DFT-PBEsol gives Cu3ZnGa2 (P4/mmm, No. 123) a formation energy per atom of -0.06 eV atom⁻¹. DFT-PBEsol gives NiAu2Zn (P4/mmm) a softest optical mode frequency at q = 0 (negative if unstable) of 70.32 cm^-1. DFT (r2SCAN) gives Ag2CdGeTe2Se2 (C2, No. 5) (biaxially strained by -0.75% in the (100) plane) a maximum first-shell Ag–neighbour separation r_max of 2.782 Å and a relative change in the (100) interplanar spacing of 1.036 %. r2SCAN+rVV10 predicts that Be3ZnS3Te (R3m) has a directionally averaged hole effective mass (harmonic mean) of 0.415 m_0. vdW-DF3-opt1 gives MoGeSi (P-62m, No. 189) a volume of 15.2 Å³/atom. r2SCAN+SOC predicts that Mo3W (Pm-3n, No. 223) has a mean density of states in a window of roughly ±0.2 eV centred on EF of 0.472 states/eV per atom. PET-MAD-S 1.6 (machine-learned potential) predicts that AlB2PAs2 (Imm2, No. 44) has a formation energy per atom of -0.21 eV atom⁻¹. SevenNet-0 (machine-learned potential) gives Sc3CoPd2 (P4/mmm) a volume of 17.2 Å³/atom. N12 gives InGaN2 (R-3m) (+1.6% biaxial strain in the (10-10) plane) a volume of 11.0 Å³/atom. hybrid DFT (HSE06) gives ScPtRh2 (P4/mmm) (at 10 GPa) a theoretical Eg of 0.00 eV. HISS gives Cs2TiF4Cl2 (C2/m, No. 12) (under 1 GPa pressure) a softest optical mode frequency at q = 0 (negative if unstable) of -25.23 cm^-1. DFT (r2SCAN) gives platinum digermanide (Pnnm, No. 58) (uniaxially strained by +1.2% along [001]) an a-axis lattice constant of 5.744 Å, a b-axis lattice constant of 6.216 Å, a cell length c of 2.992 Å, a density of 10.58 g/cm^3, an average nearest-neighbor distance ⟨dNN⟩ of 2.507 Å and a shortest Ge–neighbor distance in the first coordination shell of 2.501 Å. In experiments on PtGe2 (Pnnm), a = 5.779, b = 6.197, c = 2.914 Å (diffraction, on the paper's own axes).